First-principles data

At the LDA level, InAl₄P₂Sb₃ (No. 160) (lattice fixed to that of InAl₄P₂As₃) shows a DOS near EF (about ±0.2 eV) of 0.097 states/eV per atom.
According to HISS, WMo3Ru4 (P-6m2) has a DOS near EF (about ±0.2 eV) of 0.597 states/eV per atom.
According to vdW-DF3-opt1, ordered Hf₀.₅Zr₁.₅Au (No. 99) has a DOS near EF (about ±0.2 eV) of 0.498 states/eV per atom.
According to r²SCAN, ZrPtPdZn (F-43m) has a DOS near EF (about ±0.2 eV) of 0.552 states/eV per atom, a mean carrier speed at the Fermi energy of 5.384 10⁵ m/s, a direction-averaged ωp of 5.071 eV and a ρ × λ (directional average) of 10.74 10⁻¹⁶ Ω m².
At the HSE12s level, NiCo₂Al₃ (No. 123) shows a DOS near EF (about ±0.2 eV) of 0.217 states/eV per atom.
According to GGA-PBEsol, Nb₅Ga (No. 10) (uniaxial [100] strain of +0.75%) (remark: doubtful: it relaxed to a cell whose proportions differ from the given one's by over 8%) has a DOS near EF (about ±0.2 eV) of 0.849 states/eV per atom, a strain-induced change in total energy of 0.361 meV per atom and a uniaxial stress (+ tensile, − compressive) of 1.053 GPa.
At the vdW-DF2 level, CoSiN₂ (No. 194) shows a DOS near EF (about ±0.2 eV) of 0.749 states/eV per atom, a shear modulus (VRH average) of 90.72 GPa, an aggregate Young's modulus Y (VRH) of 230.7 GPa, an elastic stiffness constant C11 of 218.7 GPa, an elastic stiffness constant C12 of 81.29 GPa and an elastic stiffness constant C13 of 130.7 GPa.
At the LDA level, C₂Si₃ (No. 8) (remark: doubtful) shows a DOS near EF (about ±0.2 eV) of 0.224 states/eV per atom.
According to r²SCAN, ZrMoNi2Ge4 (P4mm) has a DOS near EF (about ±0.2 eV) of 0.487 states/eV per atom, a spin polarization ratio near the Fermi energy of -35.42 % and a largest single-site spin moment (m_max) of 0.384 μB.
At the optB88-vdW level, VSi2 (P6222) (on the lattice of HfSi2) shows a DOS near EF (about ±0.2 eV) of 0.695 states/eV per atom.
According to GGA-PBEsol, L12 Ni₃Ge (-4.5% (111) biaxial strain, out-of-plane dimension fixed) (remark: doubtful: the average over energy may be far from the value at the Fermi level itself, and can even change the other way) has a DOS near EF (about ±0.2 eV) of 0.513 states/eV per atom.
At the BLYP level, Ba₂Cd₆BiSb (No. 38) (lattice fixed to that of Ba₂In₆BiSb) shows a DOS near EF (about ±0.2 eV) of 0.247 states/eV per atom.
According to HSE, Ta₃Ir₅ (No. 38) (external pressure of 12 GPa) has a DOS near EF (about ±0.2 eV) of 0.357 states/eV per atom.
According to vdW-DF2, TiZr2 (I4/mmm) has a DOS near EF (about ±0.2 eV) of 1.619 states/eV per atom and a mean carrier speed at the Fermi energy of 2.555 10⁵ m/s.
According to rVV10, TaS₂ (No. 166) has a DOS near EF (about ±0.2 eV) of 0.551 states/eV per atom and a mean carrier speed at the Fermi energy of 4.844 10⁵ m/s.
According to r2SCAN+rVV10, Sc₂O₂Te (No. 164) has a DOS near EF (about ±0.2 eV) of 0.063 states/eV per atom.
At the WC level, FePdCu₂ (No. 99) (uniaxial [100] strain of +1%) shows a DOS near EF (about ±0.2 eV) of 0.602 states/eV per atom, a mean carrier speed at the Fermi energy of 4.195 10⁵ m/s, a spin polarization ratio near the Fermi energy of -46.65 % and a largest single-site spin moment (m_max) of 2.851 μB.
At the LDA level, Heusler TiCo₂Ga shows a DOS near EF (about ±0.2 eV) of 0.784 states/eV per atom, a mean carrier speed at the Fermi energy of 2.330 10⁵ m/s, a spin polarization ratio near the Fermi energy of 23.48 % and a largest single-site spin moment (m_max) of 0.354 μB.
According to PBEsol+SOC, Au₃Ni (No. 194) has a DOS near EF (about ±0.2 eV) of 0.624 states/eV per atom.
At the SG4 level, Ca₂Cu₃Si (No. 166) (lattice fixed to that of Ca₂Ir₃Si) shows a DOS near EF (about ±0.2 eV) of 0.396 states/eV per atom.
At the HSE level, Y₂ZnAl (No. 38) shows a DOS near EF (about ±0.2 eV) of 0.596 states/eV per atom and a mean carrier speed at the Fermi energy of 3.586 10⁵ m/s.
At the LDA level, Ti₂Ta₂Ru (No. 139) (lattice fixed to that of Ti₂Mo₂Ru) shows a DOS near EF (about ±0.2 eV) of 1.042 states/eV per atom.
At the rSCAN level, rock salt InTe (ε_biax = +1.2% in the (111) plane) shows a DOS near EF (about ±0.2 eV) of 0.491 states/eV per atom, a mean carrier speed at the Fermi energy of 9.273 10⁵ m/s, a strain-induced change in total energy of 1.731 meV per atom and an average in-plane stress (σxx + σyy)/2 (tensile > 0) of 0.738 GPa.
At the r²SCAN level, ScAl₂Si (No. 63) shows a DOS near EF (about ±0.2 eV) of 0.452 states/eV per atom.
According to HSE, Zr2Mo3Al (R-3m) (on the lattice of Zr2V3Al) has a DOS near EF (about ±0.2 eV) of 0.614 states/eV per atom.
According to LDA+U, ScMn₂Si₂ (No. 139) has a DOS near EF (about ±0.2 eV) of 0.633 states/eV per atom, a spin polarization ratio near the Fermi energy of 27.12 % and a largest single-site spin moment (m_max) of 1.578 μB.
At the GGA-PBEsol level, Hf2SnN (P63/mmc) (on the lattice of Hf2GeN) shows a DOS near EF (about ±0.2 eV) of 0.372 states/eV per atom.
According to WC, Pt7Pd (Fm-3m) (remark: doubtful) has a DOS near EF (about ±0.2 eV) of 1.850 states/eV per atom.
At the r²SCAN level, Ti₂TaNbGe₂ (No. 115) (lattice fixed to that of Sc₂TaNbGe₂) shows a DOS near EF (about ±0.2 eV) of 0.656 states/eV per atom, a direction-averaged ωp of 3.586 eV, a bare in-plane plasma frequency ωp,ab of 4.014 eV, a Drude plasma energy ħω_p along the c axis of 2.521 eV, a ρ × λ (directional average) of 15.59 10⁻¹⁶ Ω m² and an ab-plane ρ × λ of 13.63 10⁻¹⁶ Ω m².
According to LDA, LaRu₂SiAs (No. 107) (external pressure of 2 GPa) has a DOS near EF (about ±0.2 eV) of 0.442 states/eV per atom.
At the r2SCAN+SOC level, FeAl (No. 74) (external pressure of 4 GPa) (remark: doubtful: the cells may differ in a second way, such as a distortion that only some of them made, so their differences needn't come from the stated change) shows a DOS near EF (about ±0.2 eV) of 0.677 states/eV per atom, a largest single-site spin moment (m_max) of 2.299 μB and a maximum magnitude of the site-projected orbital moment of 0.059 μB. Measurements on FeAl (Pm-3m) at ambient pressure find an ordered moment of 0 μB (for Fe).
At the vdW-DF-C09 level, FeRhCo₄ (No. 38) shows a DOS near EF (about ±0.2 eV) of 1.496 states/eV per atom, a spin polarization ratio near the Fermi energy of -0.60 % and a largest single-site spin moment (m_max) of 2.515 μB.